Calculated properties

* CdPbSe2 (space group P4mm, #99): rVV10 electronic density of states near the Fermi level (within about 0.2 eV) 0.181 states/eV per atom, mean carrier speed at the Fermi energy 5.239 10⁵ m/s
* Sr2TiRuO6 (space group P4/mmm, #123): r²SCAN electronic density of states near the Fermi level (within about 0.2 eV) 0.124 states/eV per atom, max. atomic spin moment m_s 1.105 Bohr magnetons
* ZnCdW2O6 (space group R32, #155): GGA-PBEsol electronic density of states near the Fermi level (within about 0.2 eV) 0.397 states/eV per atom
* hexagonal tungsten mononitride (space group P-6m2, #187): GGA-PBEsol electronic density of states near the Fermi level (within about 0.2 eV) 0.491 states/eV per atom, mean carrier speed at the Fermi energy 7.332 10⁵ m/s
* NbW3 (space group Fm-3m): r²SCAN electronic density of states near the Fermi level (within about 0.2 eV) 0.391 states/eV per atom, mean carrier speed at the Fermi energy 7.876 10⁵ m/s
* In3Sn (space group Cmmm, #65), +1.5% biaxial strain parallel to (010), zero out-of-plane strain: GGA-PBE electronic density of states near the Fermi level (within about 0.2 eV) 0.483 states/eV per atom, mean carrier speed at the Fermi energy 9.433 10⁵ m/s, E_strain 3.442 meV per atom, mean in-plane stress (negative in compression) 1.253 GPa
* Mg2CuGeO4 (space group Cm, #8), [001] axis strained uniaxially by -0.75%: optB88-vdW electronic density of states near the Fermi level (within about 0.2 eV) 0.302 states/eV per atom, E_strain 0.249 meV per atom, axial stress under uniaxial loading (tensile positive) -0.812 GPa
* ordered Ta0.25Nb0.75P (space group Pmm2, #25): PBEsol+SOC (remark: doubtful: the k-mesh, or the interpolation on it, may be too coarse) electronic density of states near the Fermi level (within about 0.2 eV) 0.120 states/eV per atom
* BaCu2As2 (space group I4/mmm): r²SCAN electronic density of states near the Fermi level (within about 0.2 eV) 0.440 states/eV per atom
* BaZn2PAs (space group P4mm): rev-vdW-DF2 electronic density of states near the Fermi level (within about 0.2 eV) 0.063 states/eV per atom
* CaCo2P2 (space group I4/mmm, #139): GGA-PBE electronic density of states near the Fermi level (within about 0.2 eV) 0.537 states/eV per atom, spin polarisation in the vicinity of the Fermi level 27.64 %, max. atomic spin moment m_s 0.570 Bohr magnetons, Drude plasma energy ħω_p averaged over directions 3.975 eV, Drude plasma frequency for light polarized in the basal plane 3.705 eV, ħω_p,c 4.466 eV [experiment: ordered moment = 0.35 μB (single crystal, for Co, 4.2 K, zero-field 59Co NMR)]
* Ni2AsI, freestanding sheet: LDA electronic density of states near the Fermi level (within about 0.2 eV) 1.600 states/eV per atom, max. atomic spin moment m_s 0.000 Bohr magnetons